First-principles data

cubic perovskite F₃KMn by HSE => average volume per atom 14.9 Å³ per atom [experiment: volume 14.68 Å³/atom (240 K, diffraction)]
D024 HfPd3 [P63/mmc] by optB88-vdW => enthalpy of formation -0.88 eV atom⁻¹ [experiment: formation enthalpy -354 kJ/mol]
pyrite-type PtSb₂ by rVV10 => computed electronic band gap 0.00 eV [experiment: band gap 0.1 eV]
monoclinic GeIn₂Li₂S₆ [No. 9], at the r²SCAN equilibrium geometry by r2SCAN0 => computed minimum direct band gap 4.05 eV [experiment: band gap 3.45 eV]
MnP-type PtGe [Pnma] by GGA-PBEsol => lattice parameter a 5.734 Å, b 3.711 Å, lattice parameter c 6.079 Å [experiment: a = 5.732, b = 3.701, c = 6.088 Å (diffraction, on the paper's own axes)]
alpha-Pt₂Si by GGA-PBE => enthalpy of formation -0.72 eV atom⁻¹ [experiment: formation enthalpy -213 kJ/mol (298 K)]
trigonal P₂Pd₃S₈ [No. 164] by optB88-vdW => lattice parameter a 6.920 Å, lattice parameter c 7.342 Å [experiment: a = 6.836, c = 7.239 Å (diffraction)]
orthorhombic BaF₄Zn [No. 36] by B3LYP => computed electronic band gap 7.12 eV
monoclinic Cr₅Se₈Tl [No. 12] by BLYP => average volume per atom 23.4 Å³ per atom [experiment: volume 20.76 Å³/atom (diffraction)]
strontianite (SrCO3) [Pnma] by r2SCAN0 => rigidity modulus μ of the isotropic aggregate 34.4 GPa, isotropic Young's modulus 88.1 GPa, Poisson's ratio (polycrystalline average) 0.282, single-crystal elastic constant C11 79.5 GPa, single-crystal elastic constant C12 35.6 GPa, single-crystal elastic constant C13 46.3 GPa [experiment: shear modulus 32 GPa (strontianite (aragonite type), single crystal, 298 K, aggregate from single-crystal stiffnesses, Brillouin spectroscopy)]
tetragonal Cu₂GeSe₄Zn [No. 82] by HSEsol => computed minimum direct band gap 1.17 eV [experiment: band gap 1.38 eV (powder, diffuse reflectance)]
tetragonal AuI [No. 138] by HSE => average volume per atom 41.2 Å³ per atom [experiment: volume 32.48 Å³/atom (diffraction)]
CsCl-type AuCs [No. 221] by rev-vdW-DF2 => average volume per atom 38.1 Å³ per atom [experiment: volume 38.60 Å³/atom (293 K, diffraction)]
CInZr₂ MAX phase by LAK => single-crystal elastic constant C33 223 GPa, single-crystal elastic constant C44 76.1 GPa, single-crystal elastic constant C66 97.1 GPa
tetragonal Ag₂KPS₄ [No. 121] by GGA-PBE => lattice parameter a 6.617 Å, lattice parameter c 8.556 Å [experiment: a = 6.598, c = 8.155 Å (single crystal, 293 K, single-crystal X-ray diffraction)]
ilmenite-type NiO₃Ti by GGA-PBE => lattice parameter a 5.057 Å, lattice parameter c 13.836 Å [experiment: a = 5.031, c = 13.788 Å (ilmenite, 298 K)]
orthorhombic CdEuGeS₄ [No. 40] by PBE+D3 => lattice parameter a 10.067 Å, b 9.976 Å, lattice parameter c 6.442 Å
wurtzite InN [P63mc] by HSEsol => optical dielectric constant 7.11 [experiment: electronic permittivity 8.4 (wurtzite, 300 K)]
tetragonal Ag₅CsTe₃ [No. 136] by BEEF-vdW => enthalpy of formation -0.31 eV atom⁻¹
cubic S₄Sc₂Zn [No. 227] by revTPSS => enthalpy of formation -1.65 eV atom⁻¹
monoclinic EuGeKS₄ [No. 4] by optB86b-vdW => lattice parameter a 6.648 Å, b 6.472 Å, lattice parameter c 8.632 Å, unit cell parameter beta 108.00 degrees
benitoite (BaO₉Si₃Ti) by vdW-DF-cx => single-crystal elastic constant C33 212 GPa, single-crystal elastic constant C44 54.5 GPa, single-crystal elastic constant C66 59.3 GPa
KTP-type AsO₅RbTi by GGA-PBEsol (remark: of the electrons alone, at long wavelengths) => refractive index n 1.97, refractive index anisotropy (Δn) 0.123 [experiment: refractive index 1.8379 (at 633 nm, middle principal value), size of the birefringence 0.0782 (at 1064 nm)]
nichromite (Cr₂NiO₄) by HSEsol (remark: in its own antiferromagnetic order) => magnetization M 0.00 Bohr magnetons per atom [experiment: saturation moment per atom 0.043 μB (spinel)]